First-principles data

compound, space group, system, method, remark, result, measured
Sn2LiCl5, P1, +2% (001) biaxial strain, PBEsol, doubtful, hole effective mass (harmonic mean over directions) 1.149 mₑ, -
ErTi2Ga4, I4/mmm, +0.5% biaxial strain in the (001) plane, PBEsol, -, volume per atom 17 Å³ per atom, unstrained ErTi2Ga4 (I4/mmm): volume 17.57 Å³/atom (diffraction)
Cs3FeO4, I4/mmm, -, TM, -, calculated bandgap energy 0.0 eV, -
BaRbP, F-43m, -, PBEsol, without LO-TO splitting, highest Γ-point phonon frequency 168 1/cm, -
WGeO4, P-42_1m, -, MACE-MPA-0 (machine-learned potential), -, modulus of rigidity (Hill average) 92.69 GPa; modulus of elasticity (Hill average) 237.5 GPa; elastic constant C11 240.7 GPa; elastic constant C12 157.2 GPa; elastic constant C13 116.7 GPa; elastic constant C33 381.4 GPa, -
C2BiO3, C2/m, -, MVS, doubtful, electron band mass 2.44 mₑ, -
Ni4Mn, I4/m, -, HSE12, -, DOS near E_F (about ±0.2 eV) 0.250 states/eV per atom; spin polarization near the Fermi level -21.26 %; largest local spin magnetic moment μ_spin 3.967 μB, "Ni0.8Mn0.2 (alloy): ordered moment 0.98 μB (for Mn, 96 K, in 20 kOe field, neutron diffuse scattering)"
C14H8Se2, P2_1/c, +1% (100) biaxial strain, LDA, -, electron band mass 2.19 mₑ, -
Ba4AgYO6, Cmcm, at 20 GPa, r2SCAN+rVV10, -, calculated E_g^dir 1.649 eV, -
Al5Ni2Mn, I4/mmm, -, LDA, doubtful: it includes the strain energy of another functional's geometry, formation energy -0.4 eV/atom, -
Cd3S2Te, Cm, "(001) plane strained biaxially by +4.5%, remaining dimensions unchanged", GW (G₀W₀@PBEsol), -, calculated bandgap energy 0.9 eV, -
ordered Mg0.125Cd0.5Zn0.375S, P3m1, +0.8% [0001] uniaxial strain, r2SCAN, -, "hole effective mass (harmonic mean over directions) 0.563 mₑ; elastic strain energy 0.388 meV atom⁻¹; σ (uniaxial, tension positive) 0.741 GPa", -
bismuth dioxide, C2/c, "(100) plane strained biaxially by +3%, remaining dimensions unchanged", PBEsol, doubtful: two programs disagree under PBEsol, elastic strain energy 15.32 meV atom⁻¹, -
CoNb7, Pm-3, -, MS2, -, DOS near E_F (about ±0.2 eV) 1.128 states/eV per atom, -
manganese silicon telluride, P-31c, under an applied pressure of 4.5 GPa, PBEsol+DMFT, not the ground state, maximum long-time d-shell magnetic moment in the paramagnetic phase 3.417 μB; largest equal-time local magnetic moment of any d shell 3.585 μB, -
Au3Ti4, I4/mmm, -, PBEsol, -, volume per atom 16 Å³ per atom, -
ZnY2Si, P4/mmm, -, SevenNet-0 (machine-learned potential), -, formation energy -0.6 eV/atom, -
magnesium polonide, F-43m, -, SCAN+rVV10, -, volume per atom 36 Å³ per atom, -
SnZrSr2O6, C2/m, in the unit cell of Sr2ZrTiO6, DSH, -, calculated E_g^dir 7.688 eV, -
Ge2Ga2Te5, P-3m1, -, LDA, doubtful: it includes the strain energy of another functional's geometry, formation energy -0.1 eV/atom, -
Na2PdI6, R-3, -, r2SCAN+D3(BJ), -, electron band mass 1.70 mₑ, -
CdLi2SiTe4, P1, -, PBEsol, -, volume per atom 29 Å³ per atom, -
Sc2Ir, I4/mcm, -, vdW-DF2, doubtful: it includes the strain energy of another functional's geometry, formation energy -0.9 eV/atom, -
Rb2CdSiTe4, I-42m, -, HSE06, -, volume per atom 36 Å³ per atom, -